Within r²SCAN, CsSbS2 in P21/c is found to have a density ρ of 3.92 g/cm³, an E_compound − E_competing phases of -22 meV/atom and a cohesive energy per atom of 3.16 eV/atom.
cubic RbAlO2 in #227 was studied in G0W0@r2SCAN (with r2SCAN's spin-orbit coupling added), where its minimum vertical band gap from one-shot GW with spin-orbit coupling equals 6.57 eV and its theoretical offset of the smallest direct gap above the band gap in G0W0 with SOC equals 0.00 eV.
Within Boltzmann equation in PET-MAD, on a structure that the potential relaxed and DFT didn't, monoclinic CaSc2Te4 in #12 (temperature: 300) is found to have a mean phonon thermal conductivity κ_ph at 300 K from the Peierls-Boltzmann equation with a learned interatomic potential of 2.99 W/m-K, a highest principal lattice thermal conductivity at 300 K from the Peierls–Boltzmann equation with a machine-learned force field of 4.18 W/m-K, a lowest directional lattice thermal conductivity at 300 K from the Boltzmann transport equation with a machine-learning interatomic potential of 1.75 W/m-K, an anisotropy factor κ_lat(max)/κ_lat(min) at T = 300 K from the BTE with MLIP force constants of 2.39, a mean lattice contribution to the thermal conductivity at 300 K with all elements monoisotopic (Boltzmann equation, machine-learnt potential) of 3.03 W/m-K and a mean relative phonon linewidth at 300 K (BTE, machine-learning potential) of 1.94 %.
Within DD-r2SCANH with spin-orbit coupling, tetragonal Zn2GeTe4 in #82 is found to have an E_g^dir − E_g (DD-r2SCANH) of 0.20 eV.
HfTa2AlC2 in P63/mmc was studied in Ziman's formula (on r2SCAN's electron-phonon coupling, with PBEsol's spin-orbit correction), where its r2SCAN phonon-limited temperature coefficient of resistivity α at 300 K with any correction for spin-orbit coupling equals 0.460 % per K.
Within HSE06, tetragonal Sr2InTaO6 in #87 is found to have a theoretical E_g^dir of 5.95 eV, a density ρ of 7.03 g/cm³ and an E_compound − E_competing phases of 8 meV/atom. Experiment gives Sr2InTaO6 (P21/c) a band gap of 3.84 eV (powder, diffuse reflectance).
hexagonal BaGeTeO6 in #188 was studied in HSE06, where its theoretical VBM–CBM gap equals 4.95 eV.
Within r²SCAN, hexagonal Ti2InN in #194 is found to have a line resistivity at 8 nm linewidth and 300 K (square cross-section, r2SCAN with any spin-orbit coupling correction) of 54.0 μΩ-cm, a τ_Drude (300 K, r2SCAN, SOC-corrected where applicable) of 12.6 fs, a phonon-limited resistivity at 77 K from the Ziman formula (r2SCAN, including any spin-orbit correction) of 2.90 μΩ-cm, a Drude plasma frequency from r2SCAN, SOC-corrected where applicable of 3.40 eV, a r2SCAN phonon-limited temperature coefficient of resistivity α at 300 K with any correction for spin-orbit coupling of 0.424 % per K and a maximum-to-minimum directional resistivity ratio from r2SCAN with any spin-orbit coupling correction of 1.09.
alpha-Fe2O3 in #167 was studied in r2SCAN+U, where its site magnetic moment (max.) equals 3.89 μB, its magnetisation μ_0M equals 0.00 T and its magnetic energy difference ΔE = E_other − E_FM (lowest-energy other order) equals -254 meV per magnetic atom. Experiment gives it an ordered moment of 5 μB (α, corundum, for Fe) and a saturation magnetisation of 0.00327 T (hematite (α), weak ferromagnetism).
NiAs-type TiSb(11-24) surface in #194 was studied in r²SCAN, where its E_vac − E_F equals 4.07 eV.
Within Boltzmann equation in the hybrid HSE06, Ga2GeSe in I-42d (temperature: 300) is found to have an orientationally averaged κ_ph at T = 300 K from the BTE with HSE06 force constants of 9.02 W/m-K, a lowest principal lattice thermal conductivity (LTC) at 300 K from an HSE06 phonon BTE calculation of 8.86 W/m-K, a ratio of largest to smallest principal lattice thermal conductivity at 300 K from the phonon Boltzmann equation at the HSE06 level of 1.03, an average phonon linewidth as a percentage of frequency at 300 K from a BTE calculation at the HSE06 level of 1.30 % and a fractional contribution of the wave-like channel to κ_ph at T = 300 K (BTE, HSE06 force constants) of 2.00 %.
Within r2SCAN+rVV10, quasi-harmonic to first order, anti-Th3P4-type La4Bi3 is found to have an isochoric temperature derivative of pressure at 300 K from r2SCAN of 1.60 MPa/K, a mode-averaged Gruneisen parameter ⟨γ⟩ at T = 300 K (vdW-corrected r2SCAN) of 1.30 and an α_L (directional avg., 300 K, r2SCAN+vdW) of 10.5 ppm/°C.
Within r²SCAN, Nb4Fe4Si7 in I4/mmm is found to have an E_form of -0.53 eV/atom.
Sc3Ge4 in Cmcm was studied in PBEsol, harmonic, where its PBEsol frequency of the lowest zone-center optical mode (imaginary given as negative) equals 66 1/cm, its PBEsol wavenumber of the highest mode at q = 0 with no LO-TO correction equals 280 1/cm, its lowest cell-doubling zone-boundary phonon frequency from PBEsol (imaginary frequencies given as negative) equals -23 1/cm, its most negative phonon frequency (PBEsol, 0 if no imaginary modes) equals -23 1/cm and its PBEsol highest phonon frequency ω_max equals 280 1/cm.
1T''-NbTe2 was studied in r2SCAN+rVV10, where its theoretical VBM–CBM gap equals 0.00 eV. Experiment gives it a band gap of 0 eV (a metal, no gap).
Within r²SCAN, monoclinic ScNb2O6 in #14 (temperature: 300, grain: 50) is found to have a lattice thermal conductivity along the most conductive direction at 300 K (BTE, r2SCAN) of 4.12 W/m-K, an isotropic average of the lattice thermal conductivity tensor at 300 K without isotopic disorder (phonon Boltzmann equation, r2SCAN meta-GGA) of 3.49 W/m-K, a Γ_4ph/Γ_total of heat-carrying phonons at 300 K (r2SCAN, BTE) of 11.5 %, a κ-weighted median phonon MFP (r2SCAN, BTE, 300 K) of 21.3 nm, an a-axis lattice thermal conductivity at 300 K (r2SCAN, phonon BTE) of 3.14 W/m-K and a κ_ph(300 K) parallel to b from the Peierls–Boltzmann equation at the r²SCAN level of 3.29 W/m-K.
Within r²SCAN, BaFe2Al9 in P6/mmm is found to have a site magnetic moment (max.) of 1.19 μB, a magnetisation μ_0M of 0.00 T, an abs((N_↑ − N_↓)/(N_↑ + N_↓)) at E_F of 0.00 % and a magnetic energy difference ΔE = E_other − E_FM (lowest-energy other order) of -29 meV per magnetic atom.
Within AMSET without the carriers' screening of phonons (r2SCAN's bands fitted to HSE06's, with spin-orbit coupling), chalcopyrite MgSnP2 is found to have a fraction of hole scattering due to polar phonons in the pure crystal at 600 K of 88 %, a best-to-worst-axis S²σ ratio at 600 K from AMSET, at the hole concentration that maximises the best-axis S²σ of 1.0, a maximum p-type power factor along the best axis at 600 K from AMSET of 28.2 μW/(cm K²), a σ (p = 10¹⁹ cm⁻³, 600 K, AMSET) of 32 S/cm and a μ_p from AMSET at 600 K and 10¹⁹ holes/cm³ of 20 cm² V⁻¹ s⁻¹.
tetragonal ordered MgTe0.25Se0.5S0.25 in #115 was studied in strained cells' levels (r2SCAN, without spin-orbit coupling), where its hole deformation potential Ξ_h equals 4.0 eV.
monoclinic ZnCrF5 in #15 was studied in HSE06, where its ω_max(Γ) in HSE06 without LO-TO splitting equals 656 1/cm, its HSE06 integrated intensity of the strongest infrared band equals 670 km/mol per formula unit, its summed intensity of all IR-active modes per unit volume with the HSE06 hybrid functional equals 25.21 km/mol per Å³, its HSE06-calculated ratio of the strongest infrared line's strength to the summed strength of all lines equals 30 % and its position of the strongest IR peak (HSE06) equals 568 1/cm.
monoclinic LiInGe2O6 in #15 was studied in HSE06, where its theoretical VBM–CBM gap equals 4.40 eV.
Within r2SCAN+D4, rhombohedral Bi2Sb2Se3 in #166 is found to have a density ρ of 7.08 g/cm³, an E_compound − E_competing phases of 9 meV/atom and a total density of states (TDOS) at E_F of 0.02 per eV per atom.
orthorhombic Y2Ge5(112) surface in #59 was studied in r²SCAN, where its E_vac − E_F equals 3.83 eV.
K2TlGdI6 in P21/c was studied in r2SCAN+rVV10, where its density ρ equals 4.70 g/cm³, its E_compound − E_competing phases equals 19 meV/atom and its cohesive energy per atom equals 3.18 eV/atom.
rhombohedral NaCd4As3 in #166 (gap: HSE06, wavelength: 365, period: 100, width: 30, height: 150) was studied in an index that was given by hand (remark: with an index that was given by hand), where its WGP extinction ratio at 365 nm equals 26.1 dB, its 365 nm transmittance as a wire-grid polarizer equals 66 %, its refractive index n of the film at 365 nm equals 2.68 and its k (film, λ = 365 nm) equals 2.05.
Within r2SCAN+U, monoclinic Cu3O2(BO3) in #14 is found to have a shear elastic modulus of 46 GPa and a Young's modulus of 115 GPa.
Ba2NiWO6 in Fm-3m was studied in Boltzmann equation in the hybrid HSE06 (remark: without scattering by spins), where its ratio of largest to smallest principal lattice thermal conductivity at 300 K from the phonon Boltzmann equation at the HSE06 level equals 1.00, its smallest principal value of the lattice thermal conductivity tensor at 300 K (HSE06) equals 5.59 W/m-K and its orientationally averaged κ_ph at T = 300 K from the BTE with HSE06 force constants equals 5.59 W/m-K.
Within PBEsol, hexagonal Ti10Ga3As3 in #189 is found to have an electrical resistivity at 300 K of 68.2 μΩ-cm.
cubic PtPb2 in #225 was studied in r²SCAN, where its bulk modulus K equals 80 GPa.
NdB3O6 in C2/c was studied in HSE06, where its κ_lat (a axis, 300 K, HSE06 BTE) equals 6.13 W/m-K, its HSE06 phonon thermal conductivity in the b direction at 300 K from Boltzmann transport theory equals 2.77 W/m-K, its c-axis lattice thermal conductivity at 300 K from the Boltzmann transport equation with HSE06 equals 3.13 W/m-K, its thermal-conductivity-weighted median phonon mean free path at 300 K from HSE06 BTE calculations equals 7.9 nm, its Tr(κ_L)/3 of the isotope-pure crystal at 300 K from the phonon Boltzmann equation with HSE06 equals 5.02 W/m-K and its four-phonon scattering rate normalized to the total rate for heat-carrying phonons at 300 K (BTE at the HSE06 level) equals 10.6 %.
Within vdW-DF3-opt2, Sc3Te4 in R3m is found to have an average volume per atom of 28.1 Å³ per atom.
Within AMSET without the carriers' screening of phonons (r2SCAN's bands fitted to HSE06's, with spin-orbit coupling), monoclinic Ba4Au2O7 in #14 is found to have an AMSET hole drift mobility at T = 600 K of 0.0 cm² V⁻¹ s⁻¹, a (S²σ)_max for hole doping (AMSET, T = 600 K) of 0.7 μW/(cm K²), a Seebeck coefficient calculated with AMSET at 600 K and a hole concentration of 10¹⁹ cm⁻³ of 541 μV/K, a dimensionless figure of merit at 600 K, optimized over hole concentration, for an assumed phonon thermal conductivity of 0.04, an AMSET-calculated p-type mobility at 600 K along the axis with the second-highest mobility of 0.0 cm² V⁻¹ s⁻¹ and a 1/τ_POP (holes, pure crystal, 600 K) of 1146.4 per ps.